Calculated properties

At the DFT-PBE level, orthorhombic GePt2Si [Pmc21, no. 26] (-4.5% uniaxial strain along [010], other dimensions held) shows a density of states within about 0.2 eV of the Fermi level of 0.231 states/eV per atom, an energy relative to the unstrained cell of 26.28 meV/atom and a uniaxial stress, positive in tension of -12.03 GPa. According to DFT-r2SCAN, monoclinic PtS4Ta [P2/m, no. 10] has a density of states within about 0.2 eV of the Fermi level of 0.569 states/eV per atom. According to DFT-PBEsol, In2NAs [P3m1] (-0.5% biaxial strain in the (10-10) plane) has a density of states within about 0.2 eV of the Fermi level of 0.193 states/eV per atom, an energy relative to the unstrained cell of 0.430 meV/atom and a mean in-plane stress, positive in tension of -0.625 GPa. According to PW91, rhombohedral C2GeSi2 [R3m, no. 160] has a density of states within about 0.2 eV of the Fermi level of 0.130 states/eV per atom. At the DFT (LDA) level, MnB2 [P6/mmm] (remark: not the ground state) shows a density of states within about 0.2 eV of the Fermi level of 0.341 states/eV per atom, a mean Fermi velocity of 4.681 10⁵ m/s, a spin polarisation near the Fermi level of -2.35 % and a largest spin moment on one atom of 1.641 μB. Measurements on it find an ordered moment of 2.6 μB (powder, for Mn, neutron diffraction). At the DFT-PBEsol level, orthorhombic MnScVZr [Pmmm, no. 47] (+4.5% shear strain between [100] and [010]) (remark: not the ground state) shows a density of states within about 0.2 eV of the Fermi level of 1.388 states/eV per atom, a mean Fermi velocity of 2.353 10⁵ m/s, a spin polarisation near the Fermi level of -31.87 %, a largest spin moment on one atom of 1.726 μB, an energy relative to the unstrained cell of 3.908 meV/atom and a shear stress of 1.759 GPa. According to rVV10, rhombohedral GeSe2SnTe [R3m, no. 160] has a density of states within about 0.2 eV of the Fermi level of 0.385 states/eV per atom. At the vdW-DF-C09 level, hexagonal HfN2Zr [P-6m2, no. 187] (+3.6% uniaxial strain along [0001], other dimensions held) shows a density of states within about 0.2 eV of the Fermi level of 0.326 states/eV per atom, an energy relative to the unstrained cell of 25.81 meV/atom and a uniaxial stress, positive in tension of 18.25 GPa. According to DFT-PBE, HfCrW [Imma] has a density of states within about 0.2 eV of the Fermi level of 0.528 states/eV per atom. At the DFT-PBEsol level, TaReS2Se2 [P-6m2] shows a density of states within about 0.2 eV of the Fermi level of 0.748 states/eV per atom. At the DFT (LDA) level, C11b NbSi2 (+0.5% biaxial strain in the (001) plane) shows a density of states within about 0.2 eV of the Fermi level of 0.322 states/eV per atom, a mean Fermi velocity of 6.614 10⁵ m/s, an energy relative to the unstrained cell of 0.703 meV/atom and a mean in-plane stress, positive in tension of 1.853 GPa. At the DFT-PBE level, monoclinic FeNi [Cm, no. 8] (-1% biaxial strain in the (001) plane) shows a density of states within about 0.2 eV of the Fermi level of 0.803 states/eV per atom, a spin polarisation near the Fermi level of -58.54 %, a largest spin moment on one atom of 2.688 μB, an energy relative to the unstrained cell of 1.965 meV/atom and a mean in-plane stress, positive in tension of -2.575 GPa. In experiments on unstrained Fe0.5Ni0.5 (alloy, Fm-3m), the ordered moment is 2.54 μB (single crystal, for Fe, 300 K, disordered, neutron scattering).